{"compound": "Co3NiAl4", "space_group": "Im-3m", "method": "DFT-LDA", "density of electronic states g(E) within roughly 0.4 eV on either side of the Fermi level [states/eV per atom]": 0.562, "largest local magnetic moment (spin contribution) [μ_B]": 0.000}
{"compound": "beta-magnesium silicide", "system": "-3% strain applied along the [001] axis", "experiment": "unstrained Mg2Si (Fm-3m): Debye temperature 578 K (from elastic constants, from measured elastic constants)", "method": "DFT (PBEsol)", "transverse acoustic velocity vT in polycrystalline form [km/s]": 4.697, "Debye temperature from elastic constants [K]": 562.9}
{"compound": "zinc(II) selenide (ZnSe)", "experiment": "volume 22.76 Å³/atom (diffraction)", "method": "PBEsol+SOC", "volume [Å^3/atom]": 22.4}
{"compound": "tetragonal Mo3 Ti1", "space_group": "P4/mmm, No. 123", "method": "EAM (force field)", "C44 [GPa]": 106.4, "polycrystalline Poisson's ratio ν (Hill average)": 0.295, "polycrystalline longitudinal sound velocity [km/s]": 6.391, "transverse acoustic velocity vT in polycrystalline form [km/s]": 3.447, "Debye temperature from elastic constants [K]": 455.1}
{"compound": "tetragonal N4 Nb1 Ti3", "space_group": "P4/mmm, No. 123", "method": "GFN1-xTB (tight binding)", "isotropic shear modulus μ (Hill approximation) [GPa]": 117.0, "modulus of elasticity (Hill average) [GPa]": 303.4, "C11 [GPa]": 425.8, "C12 [GPa]": 187.8, "C13 [GPa]": 154.3, "C33 [GPa]": 400.3}
{"compound": "hexagonal hafnium diboride", "experiment": "bulk modulus 222 GPa", "method": "DFT-LDA", "K0 [GPa]": 278}
{"compound": "L12 TiPd3", "space_group": "Pm-3m", "experiment": "volume 13.94 Å³/atom (diffraction)", "method": "PET-OMAD-S (machine-learned potential)", "volume [Å^3/atom]": 14.5}
{"compound": "CsCl-type MgPd", "space_group": "Pm-3m, No. 221", "experiment": "volume 15.78 Å³/atom (diffraction)", "method": "r2SCAN meta-GGA", "volume [Å^3/atom]": 15.7}